crystal	symmetry	system	theory	remark	theoretical energy gap [eV]	measured
NaCu2LaAs2	P-3m1	-	hybrid DFT (HSE06)	-	0.0	-
Sn$_{2}$Ta$_{2}$SSe$_{7}$	No. 156	+1.6% equibiaxial strain in (0001), other strain components zero	rev-vdW-DF2	-	0.0	-
CoPt$_{7}$	No. 225	biaxial ε$_{∥}$ = -2%, (001) plane	hybrid DFT (HSE06)	-	0.0	-
Ba$_{2}$ZrGeO$_{6}$	No. 123	P4/mmm-ordered, unlike-pair fraction 33%	DFT (LDA)	-	1.8	-
SiO$_{2}$	No. 230	biaxial ε$_{∥}$ = -1.5%, (111) plane	hybrid DFT (HSE06)	-	7.4	unstrained SiO2 (amorphous): band gap 8.9 eV (approximate)
Ca$_{2}$SiSe$_{4}$	No. 11	-	DFT-PBEsol	-	1.7	-
Ba$_{2}$TiGeO$_{6}$	No. 123	-	DFT (r2SCAN)	-	2.4	-
Hf$_{3}$Ge$_{4}$	No. 63	-	optB88-vdW	-	0.0	-
YInCO	No. 186	-	DFT-PBEsol	-	1.1	-
FePd$_{4}$Au	No. 47	spin spiral, turn angle 90°	DFT-PBEsol	-	0.0	-
BaAlCuTe2Se	Cmc21	-	DFT-PBEsol	-	0.0	-
Pd$_{6}$Cd	No. 148	in the Pd$_{6}$In lattice	HISS	-	0.0	-
C$_{14}$H$_{18}$Br$_{2}$At$_{2}$N$_{2}$	No. 2	-	GAM	-	2.3	-
theta-TaN	P-6m2	-	optB88-vdW	-	0.0	TaN (ε, hexagonal B35): band gap 0 eV (a metal, no gap)
SnSi$_{6}$C$_{2}$Ge$_{5}$	No. 160	pressurized to 6 GPa	DFT-PBEsol	-	0.0	-
Yb$_{3}$Ag$_{2}$HgGe$_{3}$	No. 8	-	DFT (r2SCAN)	-	0.0	-
MgNi2O5	Cmcm	spins alternating (110) planes	hybrid DFT (HSE06)	-	0.0	-
montroydite (HgO)	-	biaxial ε$_{∥}$ = -0.8%, (010) plane	DFT (LDA)	doubtful: it relaxed to a cell whose proportions differ from the given one's by over 8%	0.4	unstrained HgO (Pnma): band gap 1.9 eV (powder)
WSnSeS$_{3}$	-	nanosheet, in the WReSeS$_{3}$ lattice	SOGGA	-	0.0	-
Ca$_{3}$CuN$_{2}$O	No. 123	uniaxially strained by +3% along [001], zero transverse strain	r2SCAN+D3(BJ)	-	0.0	-
Cs$_{2}$RbKCd$_{4}$Sb$_{4}$	No. 12	-	hybrid DFT (HSE06)	-	0.7	-
C$_{10}$H$_{8}$FNO$_{2}$S	No. 2	-	HISS	-	5.5	-
MgLa$_{2}$Co$_{2}$	No. 65	uniaxial [001] strain of +2.4%	PBEsol+DMFT	-	0.0	-
BaSrTi2Sn4O12	I4mm	-2% biaxial strain in the (001) plane	GW (G0W0@HSE06)	-	3.0	-